Within r2SCAN, α-Zr [P63/mmc] is found to have a shear modulus G of 41 GPa and an E of 108 GPa. As measured, it has a shear modulus of 36.3 GPa (sound velocities) and a Young's modulus of 98 GPa (hcp). Within r2SCAN+rVV10, rock-salt caesium hydride [Fm-3m] is found to have a shear modulus G of 7 GPa and an E of 17 GPa. Within r2SCAN+U, Lu2CuFeO5 [P31m] is found to have a shear modulus G of 47 GPa and an E of 129 GPa. Within r2SCAN+U, In3WO6 [R3] is found to have a shear modulus G of 59 GPa and an E of 158 GPa. Within r2SCAN+U, Ca2VO3 [P-3m1] is found to have a shear modulus G of 93 GPa and an E of 227 GPa. Within r2SCAN, Mn4IrPd3 [I4mm] is found to have a shear modulus G of 67 GPa and an E of 173 GPa. Within r2SCAN+U, NaCr2W2OF11 [C2] is found to have a shear modulus G of 24 GPa and an E of 61 GPa. Within r2SCAN+U, orthorhombic La2CoO4 [Cmce] is found to have a shear modulus G of 62 GPa and an E of 162 GPa. thallous selenide [P63/mmc] was studied in r2SCAN+rVV10, where its shear modulus G equals 7 GPa and its E equals 19 GPa. Within r2SCAN+rVV10, SrMgAsF [P4/nmm] is found to have a shear modulus G of 34 GPa and an E of 84 GPa. Within r2SCAN, NaRaP [P-62m] is found to have a shear modulus G of 20 GPa and an E of 51 GPa. Mo3Fe3CH2 [Fd-3m] was studied in r2SCAN, where its shear modulus G equals 104 GPa and its E equals 270 GPa.